Computed values

Crystal & Space group & experiment & Functional & Cell volume per atom [A^3/atom] \\
\hline
gamma′-AlNi₃ & - & - & r²SCAN+rVV10 & 11 \\
alpha-CdSO4 & Pmn21 & volume = 12.12 Å³/atom (diffraction) & PBE0 & 13 \\
In₆S₇ & P2₁/m & volume = 22.86 Å³/atom (diffraction) & r²SCAN+rVV10 & 23 \\
ThSi & Pnma & volume = 24.08 Å³/atom (diffraction) & r²SCAN & 24 \\
erbium aluminum garnet (Al₅Er₃O₁₂) & - & volume = 10.72 Å³/atom (102 K, diffraction) & vdW-DF-cx & 11 \\
Hf₂La₂O₇ pyrochlore & - & - & r²SCAN+rVV10 & 14 \\
Co₃S₄ & Fd3̄m & volume = 14.91 Å³/atom (diffraction) & BLYP & 16 \\
CsCl-type TlI & - & volume = 36.99 Å³/atom (diffraction) & revTPSS & 37 \\
C15 Zn₂Hf & - & volume = 16.34 Å³/atom (diffraction) & r²SCAN+rVV10 & 16 \\
delta′-Al₃Li & - & - & revPBE & 17 \\
In₂Zn₃S₆ & P3m1 & volume = 22.29 Å³/atom (diffraction) & r²SCAN & 22 \\
Ta5Ge3 & I4/mcm & - & r²SCAN-L & 17 \\